Calculated properties

1. ReZr₇Hf₈O₃₂ in P1: r2SCAN (remark: the magnetic order is undecided) largest atomic moment 1.44 μB, magnetisation 0.06 T, lead of parallel spins over the best other order 0.0 meV per magnetic atom
2. Al₃NiZr₂(02-21) surface in R-3m: RPBE (remark: on (02−21), next to Al and Zr) barrier to splitting adsorbed N2 in RPBE 0.79 eV, energy of N2's fragments side by side in RPBE -1.73 eV
3. Cd₂Ti₄N(211) surface in Fd-3m: r2SCAN surface energy 1.26 J/m2
4. ordered ScTe₀.₅S₀.₅ in R3m, neutral S vacancy: r2SCAN change of the net moment by a vacancy 0.00 μB
5. GaBa₃O₅ in I4/mcm: HSE06 calculated band gap 0.00 eV
6. Sn₁₂Au₄Ca in Im-3, neutral Sn vacancy: r2SCAN change of the net moment by a vacancy 0.00 μB
7. Ga₁₆CoBi₇S₃₂ in I4: r2SCAN formation energy -0.69 eV/atom
8. petzite AuAg₃Te₂: r²SCAN+rVV10 calculated least direct gap 0.34 eV [experiment: band gap 0.58 eV (cubic petzite, powder, 300 K, UV-Vis-NIR diffuse reflectance)]
9. Os₃Cr in P6₃/mmc: r2SCAN bulk modulus 336 GPa
10. clinopyroxene MnCaSi₂O₆: HSE06 (on a learned potential's structures, which DFT didn't relax again where its forces were small, with any size correction from that potential's own relaxations, and in HSE06's lattice) (remark: here with no correction for the supercell's size) migration barrier for interstitial Cu along the easiest path, by HSE06 0.549 eV
11. V2ReOs in Fm-3m: r2SCAN volume 13.7 Å³/atom
12. Zr₂H₃ in P4₂/mcm: r2SCAN density 5.67 g/cm³, energy above competing phases 8 meV/atom, cohesive energy 4.24 eV/atom, states at Fermi level 0.20 per eV per atom
13. Lu₂BaO₄ in Pnma: the study of doping limits (r²SCAN, against HSE06's band edges) n-type doping limit below the conduction-band bottom 0.17 eV, p-type doping limit above the valence-band top 0.52 eV
14. In₃Li₈ in R-3m: r2SCAN bulk modulus 26 GPa
15. HgErRbTe₃ in Cmcm: HSE06 (remark: 4f levels left out) calculated least direct gap 1.63 eV, calculated band gap with spin-orbit coupling 1.41 eV
16. PrAlO3 in R-3c: r²SCAN+rVV10 volume 10.7 Å³/atom [experiment: volume 10.78 Å³/atom (diffraction)]